DFT results

r²SCAN+rVV10 run on orthorhombic Na2Se5Si2 (Cmcm) finished: calculated bandgap energy = 2.95 eV
r²SCAN+U run on tetragonal AlO36Ti17 (I-4m2) finished: calculated bandgap energy = 0.00 eV
r²SCAN run on triclinic Ag8Ga7MnO8S8 (P1) finished: calculated bandgap energy = 0.33 eV
r²SCAN run on Cu3TaSe2S2 (Pmn21) finished: calculated bandgap energy = 0.92 eV
r²SCAN run on triclinic Cu7Ge4Mn4PSe15Sr (P1) finished: calculated bandgap energy = 0.55 eV
HSE run on NaCl-type SSr finished: calculated bandgap energy = 3.44 eV; vs measured: band gap = 4.32 eV (an indirect gap, at an unstated temperature)
HSE run on Cs8W3TeO16 (Pm) finished: calculated bandgap energy = 5.24 eV
HSE run on CuAu-I AlAs2In finished: calculated bandgap energy = 1.53 eV
HSE run on tetragonal FH14Mg3Rb9 (I4/mcm) finished: calculated bandgap energy = 4.10 eV
HSEsol run on triclinic Cd17InRbSe36Zn17 (P1) finished: calculated bandgap energy = 1.60 eV
HSE06+D3 run on AuI (P3221) finished: calculated bandgap energy = 2.63 eV
HSE run on BiAlSiO5 (P21/c) finished: calculated bandgap energy = 5.35 eV
r²SCAN+rVV10 run on tetragonal CaO2Y (P4/mmm) finished: calculated bandgap energy = 0.00 eV
r²SCAN run on cubic Fe12Ga3Rh16 (Fm-3m) finished: calculated bandgap energy = 0.00 eV
GGA-PBEsol run on hexagonal LaPt (P63/mmc) finished: calculated bandgap energy = 0.00 eV; vs measured: LaPt (Cmcm): band gap = 0 eV (a metal, no gap)
HSE run on hexagonal As3Ba3Ca2 (P63/mcm) finished: calculated bandgap energy = 0.34 eV
HSE run on triclinic MgO14Rb3Rh3Sn3 (P1) finished: calculated bandgap energy = 1.00 eV
r²SCAN run on triclinic O7Sb2Si2 (P-1) finished: calculated bandgap energy = 4.23 eV
an optimally tuned hybrid with spin-orbit coupling run on tetragonal As2Be2Ge3Te (P-4m2) finished: calculated bandgap energy = 1.11 eV
HSE06+D3 run on orthorhombic Mo17NiS36 (Amm2), no spin finished: calculated bandgap energy = 0.49 eV
HSE run on monoclinic Cd2InLiMgS5 (Pm) finished: calculated bandgap energy = 2.39 eV
r²SCAN+U run on W7PoO24 (P-1) finished: calculated bandgap energy = 0.99 eV
r²SCAN+rVV10 run on hexagonal CsMo6N18Ta7 (P-62m) finished: calculated bandgap energy = 0.00 eV
an optimally tuned hybrid with spin-orbit coupling run on tetragonal Ag2BaGeS4 (I-42m) finished: calculated bandgap energy = 2.06 eV; vs measured: band gap = 2.02 eV (tetragonal)
HSE run on Ni6Ga2O9 (P-31m) finished: calculated bandgap energy = 4.32 eV
DD-r²SCANH with spin-orbit coupling run on rhombohedral Al2B6MgO18Sr5 (R-3) finished: calculated bandgap energy = 8.38 eV
r²SCAN run on rhombohedral HgK3Pd8 (R-3m) finished: calculated bandgap energy = 0.00 eV
HSE run on orthorhombic Nb2O6Sr (Amm2) finished: calculated bandgap energy = 3.34 eV; vs measured: Nb2O6Sr (P21/c): band gap = 4.18 eV (powder, UV-vis diffuse reflectance absorption edge)
HSE run on monoclinic Nb2O5 (C2/c) finished: calculated bandgap energy = 3.62 eV; vs measured: Nb2O5 (amorphous): band gap = 3.4 eV
HSE run on tetragonal Ba2CsH5I2Na2 (I4/mmm) finished: calculated bandgap energy = 4.13 eV
HSE run on trigonal Ga8O16Sn3 (P-3m1) finished: calculated bandgap energy = 2.85 eV
GW (G₀W₀@r²SCAN) run on LiOCN (R3m) finished: calculated bandgap energy = 8.36 eV